DFT results

[LDA] GeSi₃C₃Sn [Pm, monoclinic], +1.5% [001] uniaxial strain: average DOS within approximately ±0.4 eV of the Fermi level = 0.110 states/eV per atom, energy relative to the unstrained structure = 2.511 meV per atom, uniaxial stress (+ tensile, − compressive) = 3.918 GPa
[PBE] PdCo₃Fe₄ [Cmmm, orthorhombic], at the lattice parameters of Fe₄Co₃Ni: average nearest-neighbor distance = 2.433 Å, average of the 14 shortest interatomic distances from the Pd site = 2.671 Å
[PBEsol] Cr₂SrAs₂ [I4/mmm, tetragonal]: average DOS within approximately ±0.2 eV of the Fermi level = 0.693 states/eV per atom, maximum site-projected spin moment = 2.329 Bohr magnetons [experimental value: ordered moment = 1.9 μB (for Cr, give or take 0.1, at 12 K, by neutron diffraction, on a polycrystal)]
[r2SCAN] rutile GeO2 [P42/mnm]: wavenumber of the lowest-lying optical phonon at the Brillouin zone centre (negative if imaginary) = 165.9 cm^-1, direction-averaged optical dielectric constant = 4.019, long-wavelength refractive index n∞ averaged over polarisation directions = 2.005 [experimental value: electronic permittivity = 4.4 (along c), refractive index = 2.05 (tetragonal, rutile)]